Q: What does HSEsol give for lawrencite (FeCl2) [R-3m] (remark: of the electrons alone, at long wavelengths)?
A: The n is 1.79 and the birefringence δ is 0.248.
Experiment gives FeCl2 (R-3m) a refractive index of 1.567 (lawrencite, at 589 nm, hexagonal crystal).

Q: What does LDA give for 6H-perovskite ZnBa3Sb2O9 (remark: of the electrons alone, at long wavelengths)?
A: The n is 2.10 and the birefringence δ is 0.0337.

Task: estimate the HSE06 result for NaCl-type NaBr.
Answer: Debye temperature T_D 215 K
As measured, NaBr (Fm-3m) has a Debye temperature of 225 K (from elastic constants at 4.2 K).

Q: What does r2SCAN0 give for chalcopyrite GaCuTe2?
A: The atomic volume is 27.2 A^3/atom.